Calculated properties

Within DFT (r2SCAN), RbAu (space group No. 131) is found to have a volume of 39.0 Å³/atom. In experiments on RbAu (Pm-3m), the volume is 34.41 Å³/atom (293 K, diffraction).
Bi2Te3 (space group No. 12) was studied in r²SCAN+rVV10, where its volume equals 35.4 Å³/atom. In the lab, Bi2Te3 (R-3m) shows a volume of 33.87 Å³/atom (diffraction).
Within DFT (r2SCAN), MgB4 (space group Pnma) is found to have a volume of 8.9 Å³/atom. In the lab, it shows a volume of 9.04 Å³/atom (diffraction).
Within DFT (r2SCAN), PbBi2Ta2O9 (space group I4/mmm) is found to have a volume of 13.5 Å³/atom.
Within DFT (r2SCAN), La2HgS2Br4 (space group C2/m) is found to have a volume of 30.2 Å³/atom.
Within DFT (r2SCAN), BaRhSn2Sb (space group No. 107) is found to have a volume of 26.8 Å³/atom.
RbYO2 (space group No. 194) was studied in r²SCAN+rVV10, where its volume equals 16.8 Å³/atom.
Within optB86b-vdW, Bi2GeI2 (space group No. 166) is found to have a volume of 36.8 Å³/atom.
Within DFT (PBEsol), Ra2IrH4 (space group No. 139) is found to have a volume of 18.7 Å³/atom.
SnSe2 (space group No. 26) was studied in HSE06+D3, where its volume equals 28.8 Å³/atom. As measured, SnSe2 (P-3m1) has a volume of 25.74 Å³/atom (diffraction).
Within HSE06+D3, HgHCO3 (space group P-1) is found to have a volume of 13.9 Å³/atom.
VAl3B4 (space group No. 166) was studied in DFT (r2SCAN), where its volume equals 10.2 Å³/atom.
CrP2H (space group No. 166) was studied in r²SCAN+rVV10, where its volume equals 13.1 Å³/atom.
Within DFT (r2SCAN), AcHS (space group No. 129) is found to have a volume of 20.3 Å³/atom.
Within DFT (r2SCAN), Cs3Pb2F7 (space group Pnma) is found to have a volume of 23.6 Å³/atom.
Na3TlF6 (space group P-3c1) was studied in DFT (r2SCAN), where its volume equals 14.4 Å³/atom.